Computed values

Measurements on TiO2 (I41/amd) find a thermal conductivity of 13.9 W/(m K) (film, 345 nm, in the basal plane, 295 K, beam-offset time-domain thermoreflectance). We ran r2SCAN on anatase TiO2 (I41/amd) (ε_[001] = +0.8%, uniaxial) (remark: doubtful: two programs disagree under PBEsol) and found that its basal-plane (⊥ c) lattice thermal conductivity at T = 300 K is 11.62 W/(m·K) and its Tr(κ_L)/3 at 300 K with zero isotopic mass variance is 10.12 W/(m·K).
When TaHfWMo (P4mm) is calculated with HSE06 (remark: without LO-TO splitting), the ω_max(Γ) is 208 cm⁻¹.
When Ge2SiN4 (Fd-3m) ((111) biaxial strain, ε = +3%) is calculated with PET-OMat-S (machine-learned potential), the average volume per atom is 10.1 Å3/atom.
We ran r2SCAN on LuZnPO (R-3m) and found that its computed band-gap energy is 1.32 eV.
When La4CuIn3 (Pmm2) is calculated with LDA+SOC, the electronic DOS in a window of about ±0.2 eV centered on the Fermi energy is 1.068 states/eV per atom.
When SrNi2Si (R-3m) is calculated with r2SCAN, the average volume per atom is 18.3 Å3/atom.
We ran HSE06 on MnZn3O4 (P-43m) and found that its B_0 is 138 GPa.
We ran PET-OMat-S (machine-learned potential) on CoPdNi4 (Cmmm) and found that its formation energy from the elements is 0.04 eV/atom.
Measurements on CaBr2 (Pnnm) find a volume of 32.74 Å³/atom (diffraction). When CaBr2 (Fm-3m) is calculated with HSE06, the average volume per atom is 30.4 Å3/atom.
When Ca3PBr3 (Pm-3m) is calculated with r2SCAN+D3(BJ)-ATM, the static relative permittivity is 9.9.
We ran PBEsol on Cd4SeTe3 (P3m1) and found that its lowest ω_opt(Γ) (< 0 if imaginary) is 23.38 cm⁻¹, its mean κ_lat (T = 300 K) is 3.914 W/(m·K), its basal-plane (⊥ c) lattice thermal conductivity at T = 300 K is 3.950 W/(m·K), its c-axis lattice thermal conductivity at 300 K is 3.841 W/(m·K) and its Tr(κ_L)/3 at 300 K with zero isotopic mass variance is 3.963 W/(m·K).
We ran HISS on WRu2Zn (Fm-3m) (under 10 GPa) and found that its average volume per atom is 13.3 Å3/atom.
When Tl2ZnGeS4 (I-42m) is calculated with r2SCAN (remark: without LO-TO splitting), the ω_max(Γ) is 391 cm⁻¹.
We ran HLE17 on Cs2BiOF5 (I4mm) (remark: doubtful) and found that its harmonic average of the effective mass of holes over crystal directions is 5.203 m0.
When HfZrWC2 (R3m) is calculated with SevenNet-0 (machine-learned potential), the formation energy from the elements is -0.58 eV/atom.
We ran r2SCAN+rVV10 on FeTl3 (P42/mnm) and found that its magnetic moment is 0.65 μ_B/atom.